DFT results

Q: What does HSE06 give for tetragonal ordered Zn0.5Cd0.5TlF3 [P4/mmm] (at a pressure of 3 GPa)?
A: The lattice constant a is 4.290 Å, the lattice constant c is 8.446 Å, the density is 7.485 g/cm³, the mean distance to the nearest neighbour is 2.245 Å and the mean distance from the Zn site to its 6 nearest neighbours is 2.080 Å.

Q: What does PBEsol give for SrMnAs2 [I4/mmm] (at 1.5 GPa)?
A: The lattice constant a is 3.916 Å, the lattice constant c is 21.75 Å, the density is 5.821 g/cm³ and the mean distance to the nearest neighbour is 2.697 Å.

Q: What does PBEsol give for BaCo6As2 [P4/mmm]?
A: The lattice constant a is 3.689 Å, the lattice constant c is 9.807 Å, the density is 7.973 g/cm³, the mean distance to the nearest neighbour is 2.438 Å, the shortest distance from As to its first shell of neighbours is 2.310 Å and the longest distance from As to its first shell of neighbours is 2.310 Å.

Task: estimate the r2SCAN result for trigonal Pb3Sn3S4Se2 [P3m1] (ε_[11-20] = -3%, uniaxial) (remark: doubtful: the cells may differ in a second way, such as a distortion that only some of them made, so their differences needn't come from the stated change).
Answer: lattice constant a 4.263 Å, lattice constant c 20.97 Å, density 6.557 g/cm³, mean distance to the nearest neighbour 2.820 Å, shortest distance from Pb to its first shell of neighbours 2.840 Å and longest distance from Pb to its first shell of neighbours 3.149 Å

Task: estimate the r2SCAN result for orthorhombic Ti3MoAlCo [Amm2].
Answer: lattice constant a 6.141 Å, lattice constant b 4.455 Å, lattice constant c 13.31 Å, density 5.936 g/cm³ and mean distance to the nearest neighbour 2.648 Å

Task: estimate the r2SCAN result for cubic Sr2ZrTaO6 [Fm-3m].
Answer: lattice constant a 8.179 Å, density 6.598 g/cm³, mean distance to the nearest neighbour 2.187 Å, shortest distance from Ta to its first shell of neighbours 2.000 Å and longest distance from Ta to its first shell of neighbours 2.000 Å

Task: estimate the r2SCAN result for trigonal Hf2W7 [P-3m1].
Answer: lattice constant a 4.563 Å, lattice constant c 8.366 Å, density 18.09 g/cm³, mean distance to the nearest neighbour 2.725 Å, shortest distance from Hf to its first shell of neighbours 2.785 Å and longest distance from Hf to its first shell of neighbours 3.220 Å

Q: What does r2SCAN give for Ge5C7 [Cm] (-1.2% biaxial strain in the (001) plane)?
A: The lattice constant a is 10.31 Å, the lattice constant b is 2.965 Å, the lattice constant c is 9.369 Å, the density is 5.624 g/cm³, the mean distance to the nearest neighbour is 1.769 Å and the shortest distance from C to its first shell of neighbours is 1.580 Å.

Q: What does r2SCAN give for triclinic ordered ZnGeP0.5As1.5 [P1] (ε_[100] = -1%, uniaxial)?
A: The lattice constant a is 6.771 Å, the lattice constant b is 6.854 Å, the lattice constant c is 7.963 Å, the density is 5.055 g/cm³, the mean distance to the nearest neighbour is 2.374 Å and the shortest distance from As to its first shell of neighbours is 2.371 Å.

Q: What does PBEsol give for monoclinic SnAu2SbBi2 [Cm]?
A: The lattice constant a is 7.965 Å, the lattice constant b is 4.626 Å, the lattice constant c is 9.203 Å, the density is 10.85 g/cm³, the mean distance to the nearest neighbour is 2.852 Å and the β of the conventional cell is 108.2 °.

In the lab, unstrained Li4UO5 (I4/m) shows a = 6.736, c = 4.457 Å (298 K, powder neutron diffraction).
Task: estimate the r2SCAN result for tetragonal Li4UO5 [I4/m] (+1.5% biaxial strain parallel to (001)).
Answer: lattice constant a 6.790 Å, lattice constant c 4.405 Å, density 5.655 g/cm³, mean distance to the nearest neighbour 2.036 Å, shortest distance from U to its first shell of neighbours 2.026 Å and longest distance from U to its first shell of neighbours 2.202 Å

Task: estimate the PBEsol result for monoclinic Au2CuAl4 [C2/m] (at a pressure of 1 GPa).
Answer: lattice constant a 11.86 Å, lattice constant b 3.928 Å, lattice constant c 5.343 Å, density 8.102 g/cm³, mean distance to the nearest neighbour 2.493 Å and mean distance from the Al site to its first shell of neighbours 2.785 Å